DFT results

MoO₃ (Cmcm) by HSE => theoretical least direct gap 1.92 eV, theoretical band gap with spin-orbit coupling 1.10 eV [measured: MoO3 (orthorhombic alpha-MoO3, Pnma): smallest direct gap 3.2 eV (nanostructure, diffuse reflectance spectroscopy); MoO3 (α): band gap 3.0 eV (approximate, reported values vary from 2.7 to 3.2 eV)]
Na3Sc2SbS6 (C2/m) by HSE => theoretical least direct gap 2.92 eV, theoretical band gap with spin-orbit coupling 2.56 eV, theoretical least direct gap with spin-orbit coupling 2.91 eV
K₃Pm₂SmTe₆ (C2/m) by HSE (remark: 4f levels left out) => theoretical least direct gap 2.46 eV, theoretical band gap with spin-orbit coupling 1.57 eV, theoretical least direct gap with spin-orbit coupling 2.34 eV
F₆HgScTl (P312) by HSE => theoretical least direct gap 4.33 eV, theoretical band gap with spin-orbit coupling 4.20 eV, theoretical least direct gap with spin-orbit coupling 4.31 eV
CuLaSe₂ (P3m1) by r2SCAN+rVV10 => theoretical least direct gap 1.75 eV
RbK2PuF6 (P21/c) by r²SCAN => theoretical least direct gap 1.31 eV, theoretical band gap with spin-orbit coupling 1.10 eV
SrMoN3 (P1) by r²SCAN => theoretical least direct gap 0.99 eV
MgBe2Se3 (Cc) by GW (G0W0@r2SCAN) => theoretical least direct gap 4.67 eV, quasiparticle weight at valence top 0.80, quasiparticle weight at conduction bottom 0.82, theoretical band gap with spin-orbit coupling 4.29 eV, theoretical least direct gap with spin-orbit coupling 4.66 eV
BiEu₂K₂Sb (P4mm) by HSE => theoretical least direct gap 1.44 eV
FO₂V (P1) by r²SCAN => theoretical least direct gap 1.90 eV
La₂O₇Pt₂ (Fd-3m) by GW (G0W0@r2SCAN) => theoretical least direct gap 2.76 eV, quasiparticle weight at valence top 0.74, quasiparticle weight at conduction bottom 0.76, theoretical band gap with spin-orbit coupling 2.30 eV, theoretical least direct gap with spin-orbit coupling 2.46 eV
C₁₂H₁₄N₂ (P2₁) by r2SCAN+rVV10 => theoretical least direct gap 4.10 eV
K₂O₄RbRu (I-4) by r²SCAN => theoretical least direct gap 0.91 eV
BaC₂CoO₆ (P-1) by HSE => theoretical least direct gap 4.85 eV
As₂Ge₅Te₈ (P-3m1) by GW (G0W0@HSE06) => theoretical least direct gap 0.35 eV, quasiparticle weight at valence top 0.78, quasiparticle weight at conduction bottom 0.77
Al₂Cl₈Ti (C2/c) by HSE => theoretical least direct gap 3.12 eV